1. SnSSe, sheet: HSE06 hybrid DFT theoretical electronic band gap 1.69 eV
2. HfZrSi2O8 [P2]: r2SCAN meta-GGA average distance from the Zr site to its 6 nearest neighbors 2.073 Å
3. V$_{2}$EuBaO$_{6}$ [P4/mmm, no. 123]: PET-OMat-S (machine-learned potential) atomic volume 12.4 Å^3/atom
4. NbZrHf$_{2}$O$_{8}$ [Amm2, no. 38]: LDA (VWN) (remark: doubtful) electronic DOS in a window of about ±0.4 eV centered on the Fermi energy 0.305 states/eV per atom
5. TiBi$_{2}$SrO$_{6}$ [R32, no. 155]: r2SCAN meta-GGA formation enthalpy -2.05 eV atom⁻¹
6. GaSr$_{2}$SbO$_{6}$ [Fm$\bar{3}$m, no. 225], +1% biaxial strain in the (110) plane: PET-MAD-S 1.6+D3(BJ) (machine-learned potential) atomic volume 12.3 Å^3/atom
7. GeSi$_{2}$O$_{6}$ [C2, no. 5], +0.8% uniaxial strain along [001]: MACE-MPA-0 (machine-learned potential) energy difference ΔE with respect to the unstrained lattice 0.254 meV atom⁻¹, stress along the uniaxial loading direction (positive for tension) 0.745 GPa
8. GePN$_{3}$ [Amm2, no. 38]: PBE+D3(BJ) (remark: without LO-TO splitting) highest phonon wavenumber at q = 0 (without LO–TO splitting) 1088 cm^-1
9. HgCdTe$_{2}$ [Pmc2$_{1}$, no. 26]: r2SCAN meta-GGA formation enthalpy -0.37 eV atom⁻¹
10. alpha-Ta: DFT (PBE) bulk elastic modulus 196 GPa [lab value: bulk modulus 196.3 GPa (bcc, polycrystal, 298 K)]
11. LiNiOS [R3m], at 8 GPa: DFT (PBE) atomic volume 10.6 Å^3/atom
12. C$_{2}$Si [P3m1, no. 156], -2.4% biaxial strain in the (0001) plane: CHGNet 0.3.0 (machine-learned potential) atomic volume 8.4 Å^3/atom
13. hcp Pt: DFT (PBEsol) electronic DOS in a window of about ±0.2 eV centered on the Fermi energy 1.875 states/eV per atom, average Fermi velocity 3.774 10⁵ m/s
14. AuDyGe [P6$_{3}$mc, no. 186]: DFT (PBEsol) atomic volume 20.4 Å^3/atom [lab value: volume 20.46 Å³/atom (diffraction)]
15. W$_{5}$Nb$_{2}$ [C2/m, no. 12], -1.5% biaxial strain in the (010) plane: DFT (PBE) theoretical electronic band gap 0.00 eV
16. Co$_{3}$Fe$_{3}$Mn$_{2}$ [Pmm2, no. 25], +3.6% uniaxial strain along [100], other dimensions held: DFT (PBEsol) (remark: doubtful) electronic DOS in a window of about ±0.2 eV centered on the Fermi energy 1.253 states/eV per atom, spin polarisation of the electronic states near the Fermi level 11.34 %, largest atomic spin magnetic moment 1.957 μB, energy difference ΔE with respect to the unstrained lattice 16.16 meV atom⁻¹, stress along the uniaxial loading direction (positive for tension) 13.72 GPa
17. Sn$_{2}$Na [Fmmm, no. 69]: DFT (PBEsol) theoretical electronic band gap 0.00 eV
18. ZnLiCsF$_{4}$ [P4/mmm, no. 123]: r2SCAN meta-GGA electron effective mass m* 0.55 m_e
19. β-TaNO [P2$_{1}$/c, no. 14], -1.2% uniaxial strain along [001]: HSE06@PBE theoretical min. direct gap 3.442 eV [lab value: unstrained TaNO (P21/c): smallest direct gap 2.67 eV (powder, optical)]
20. rhombohedral CsGeCl3 [R3m], +1.5% uniaxial strain along [1-100], other dimensions held: DFT (PBEsol) theoretical min. direct gap 2.043 eV
21. TaBiSr$_{2}$O$_{6}$ [I4/m, no. 87]: DFT-LDA direction-averaged hole mass m$_{h}$ (harmonic mean) 0.445 m_e
22. V$_{2}$SrAs$_{2}$ [P$\bar{3}$m1, no. 164]: HSE06 hybrid DFT theoretical electronic band gap 0.00 eV
23. GeSi$_{2}$N$_{4}$ [Pm, no. 6], +1.2% biaxial strain in the (100) plane: DFT (PBE) electron effective mass m* 0.40 m_e
24. Nb$_{2}$S$_{5}$ [I4/mmm, no. 139], at 7.5 GPa: GFN1-xTB (tight binding) electronic DOS in a window of about ±0.2 eV centered on the Fermi energy 1.203 states/eV per atom